Computed values

[HSE06] Na2MnCl4 (space group Pbam, no. 55): theoretical band gap = 5.06 eV
[PW91] MnFe3 (space group Pmm2, no. 25) (remark: without LO-TO splitting): top optical phonon = 283 cm⁻¹
[PBE] AgAl2S4 (space group I4/mmm, no. 139): density = 3.138 g/cm³, mean distance to the nearest neighbour = 2.254 Å, lattice constant a = 4.842 Å, lattice constant c = 13.09 Å, mean distance from the Al site to its first shell of neighbours = 2.128 Å
[PBEsol] zirconium(IV) sulfide (space group P21/c, no. 14): density = 4.327 g/cm³, mean distance to the nearest neighbour = 2.520 Å, lattice constant a = 6.045 Å, lattice constant b = 6.342 Å, lattice constant c = 6.303 Å, β of the conventional cell = 99.31 ° [observed: ZrS2 (P-3m1): density 3.82 g/cm³ (pycnometry)]
[PBEsol] SrMnCoAs2 (space group I-4m2, no. 119): volume = 17.9 Å³ per atom
[PBE] high quartz (silicon dioxide) (remark: doubtful: it includes the strain energy of another functional's geometry): energy relative to the C2221 structure = 8.98 meV/atom
[PBE+D3(BJ)] rock-salt CdS (space group Fm-3m), started as Pmmn: energy of formation = -0.63 eV per atom [observed: CdS (wurtzite, P63mc): formation enthalpy -144.3 kJ/mol (298 K)]
[PET-OMat-S (machine-learned potential)] BaSr2Sb2 (space group Cmc21, no. 36): bulk modulus = 24 GPa
[HSE06@PBE] ordered PbS0.5Se0.5 (space group R-3m, no. 166): theoretical band gap = 0.59 eV [observed: PbS0.5Se0.5 (alloy, Fm-3m): band gap 0.33 eV (300 K)]
[PET-OMat-S (machine-learned potential)] CuAuSn8 (space group C222): shear modulus (Hill average) = 10.71 GPa, Young's modulus (Hill average) = 29.85 GPa, Poisson's ratio (Hill average) = 0.394, longitudinal speed of sound in a polycrystal = 2.793 km/s, transverse speed of sound in a polycrystal = 1.167 km/s, elastic Debye temperature = 133.4 K
[PBE] hexagonal lanthanum oxysulfide (remark: doubtful): mean electron mass = 1.01 electron masses
[PET-MAD-S 1.6 (machine-learned potential)] Pt2NiCuAl5 (space group P3m1, no. 156), 1.5 GPa: volume = 16.2 Å³ per atom